Simulation summary

Calculations on Sr2SnZrO6 (Pmm2) (at 12 GPa) with HSE06@PBE yield a computed smallest direct gap of 5.490 eV.

Calculations on ferroelectric lithium niobate with DFT (r2SCAN) (remark: doubtful: it includes the strain energy of another functional's geometry) yield an energy of formation of -2.7 eV/atom. In the lab, it shows a formation enthalpy of -1338 kJ/mol, or -2.774 eV/atom.

Calculations on WMoSe3Te (P3m1) (uniaxial ε_[1-100] = -2.25%, ε⊥ = 0) with PBE+D3(BJ) yield an energy relative to the unstrained cell of 6.401 meV/atom and a uniaxial stress, positive in tension of -4.382 GPa.

With MACE-MPA-0 (machine-learned potential), we obtain for L12 FePd3 a longitudinal speed of sound in a polycrystal of 5.145 km/s, a transverse speed of sound in a polycrystal of 2.763 km/s and an elastic Debye temperature of 374.1 K.

Calculations on La4HfZr2O12 (R-3) ([11-20] axis strained uniaxially by +2%) with DFT-PBE yield a hole mass (harmonic mean over directions) of 1.099 m_e.

Calculations on Lu2AsBi (R-3m) with PBE+D3 (remark: without LO-TO splitting) yield a top optical phonon of 165 cm-1.

Calculations on CoZnO2 (P3m1) (under biaxial strain of +1.5% in the (0001) plane) with PET-OMat-S (machine-learned potential) (remark: not the ground state) yield an energy relative to the unstrained cell of 3.621 meV/atom and a mean in-plane stress, positive in tension of 2.979 GPa.

Calculations on thallium hexafluorosilicate (Fm-3m) with DFT-PBEsol yield a hole mass (harmonic mean over directions) of 1.130 m_e.

With PET-OMat-S (machine-learned potential), we obtain for Ca2HgSb (Fm-3m) (under biaxial strain of +2% in the (111) plane) a volume of 29 Å³/atom.

With LAK, we obtain for BaPbZr2O6 (P4/mmm) a computed band gap of 3.8 eV.

Calculations on HfZrO4 (Pc) (-1% biaxial strain in the (010) plane) with DFT-PBE (remark: doubtful) yield a mean electron mass of 2.39 m_e.

With DFT-PBE, we obtain for manganese telluride (Fm-3m) (at 3 GPa) a density of states within about 0.2 eV of the Fermi level of 0.678 states/eV per atom, a mean Fermi velocity of 5.380 10⁵ m/s, a spin polarisation near the Fermi level of -27.04 %, a largest spin moment on one atom of 4.102 μB and an enthalpy relative to the zinc blende structure of -126.2 meV/atom. In experiments on MnTe (NiAs type, P63/mmc) at ambient pressure, the ordered moment is 5 μB (for Mn).

With LDA (VWN), we obtain for Cu6InSn (P4/mmm) (lattice fixed to that of Ag6InSn) (remark: doubtful) a density of states within about 0.2 eV of the Fermi level of 0.413 states/eV per atom.

With GW (G0W0@LDA), we obtain for cubic SrSnO3 (Pm-3m) a computed band gap of 3.2 eV. Measurements on SrSnO3 (Pnma) find an optical gap of 4.1 eV (roughly, an indirect gap, at an unstated temperature).

With DFT-PBE, we obtain for MgZn3S4 (P-43m) (under biaxial strain of -1% in the (111) plane) a computed smallest direct gap of 2.286 eV. In the lab, Zn0.75Mg0.25S (alloy, P63mc) shows a band gap of 3.95 eV (film, 300 K, optical transmission).

Calculations on Si3C2Ge (P3m1) (at 8 GPa) with WC yield a volume of 13 Å³/atom.